Computed values

crystal; space group; case; measured; method; result
HgGe3C2; No. 156; -; -; PET-MAD-S 1.6 (machine-learned potential); formation energy 0.96 eV/atom
Al4CuNi; No. 12; -; -; DFT (PBEsol); formation energy -0.21 eV/atom
MnCuO2; No. 2; -1% [100] uniaxial strain; -; vdW-DF2; theoretical band gap 0.73 eV
PbSn3MgSe5; No. 8; +0.5% [001] uniaxial strain; -; HSE06 hybrid DFT; "lattice constant a 13.98 Å; lattice constant b 4.199 Å; lattice constant c 10.47 Å; density 6.117 g/cm³; mean distance to the nearest neighbour 2.832 Å; shortest distance from Mg to its first shell of neighbours 2.742 Å"
C10H6N4O4; No. 69; under 0.5 GPa pressure; -; HSE06+D3(BJ); lowest optical phonon at the zone centre (negative if imaginary) 86.93 cm⁻¹
Al2Na2As3; No. 14; ε_biax = +1.2% in the (010) plane; -; DFT (PBEsol); "energy relative to the unstrained cell 1.474 meV/atom; mean in-plane stress, positive in tension 0.869 GPa"
Nb2Mn3Au; P63/mmc; -; -; DFT (PBEsol); "lattice constant a 4.810 Å; lattice constant c 8.247 Å; density 11.01 g/cm³; mean distance to the nearest neighbour 2.463 Å"
RhCoAs2; No. 11; -; -; r2SCAN meta-GGA; bulk modulus 171 GPa
PuTe (plutonium monotelluride); No. 221; -; PuTe (Fm-3m): bulk modulus 34 GPa (high-pressure X-ray diffraction); vdW-DF2; bulk modulus 44 GPa
layered lithium niobite; -; -1.5% [1-100] uniaxial strain; -; r2SCAN meta-GGA; theoretical smallest direct gap 1.734 eV
CaMgSb; I4/mmm; -; -; PET-OMat-S (machine-learned potential); "shear modulus (Hill average) 28.67 GPa; Young's modulus (Hill average) 70.05 GPa; elastic constant C11 77.53 GPa; elastic constant C12 35.74 GPa; elastic constant C13 15.97 GPa; elastic constant C33 87.75 GPa"
PdPt3Te8; No. 166; at the lattice parameters of Pt3PdSe8; -; rev-vdW-DF2; density of states within about 0.4 eV of the Fermi level 0.431 states/eV per atom
BaB6; Pm-3m; -; Young's modulus 385.4 GPa (293 K); PET-OMat-S (machine-learned potential); "shear modulus (Hill average) 125.9 GPa; Young's modulus (Hill average) 283.8 GPa; elastic constant C11 364.6 GPa; elastic constant C12 7.88 GPa; elastic constant C44 99.42 GPa; Poisson's ratio (Hill average) 0.127"
Hg3PbTe4; No. 160; -; -; HSE06 hybrid DFT; volume 38.2 Å³/atom
NaCl-type mercury selenide; -; under 3 GPa pressure; HgSe (F-43m) at ambient pressure: volume 27.98 Å³/atom (diffraction); optB88-vdW; volume 23.3 Å³/atom
CoFe; No. 166; -; CoFe (Pm-3m): volume 11.66 Å³/atom (diffraction); EAM (force field); volume 11.3 Å³/atom
VRu3; Pm-3m; -; -; MS-B86bl; "density of states within about 0.2 eV of the Fermi level 1.133 states/eV per atom; mean Fermi velocity 4.496 10⁵ m/s"
U2CoS5; C2/c; +4.5% biaxial strain in the (001) plane; -; PBEsol+SOC; theoretical band gap 0.00 eV
LaMgPO; R-3m; -; -; r2SCAN meta-GGA; theoretical smallest direct gap 2.530 eV
Pb7S5Se2; No. 12; ε_biax = +3% in the (001) plane; -; r2SCAN+rVV10; theoretical band gap 0.41 eV
InIr2Y; No. 194; +3% [1-100] uniaxial strain; -; DFT (PBEsol); volume 19.3 Å³/atom
PtSnS2Se2; No. 6; -; -; SG4; mean electron effective mass 0.53 m_e
FeBe5; No. 216; -3% [001] uniaxial strain; -; DFT (PBEsol); volume 8.0 Å³/atom
C6Cl2N2S4; No. 14; -; -; r2SCAN+D3(BJ); mean electron effective mass 1.49 m_e